Computed values

LiAuF₆ (lithium gold fluoride) [R-3], under biaxial strain of +1.6% in the (0001) plane by GW (G₀W₀@PBE) -> theoretical minimum direct band gap 5.480 eV
ZrSiO₄ [P6₃mc] by PBEsol -> theoretical E_gap 5.0 eV; vs experimental value: ZrSiO4 (I41/amd): band gap 7.1 eV (estimate from synchrotron-excited luminescence spectra)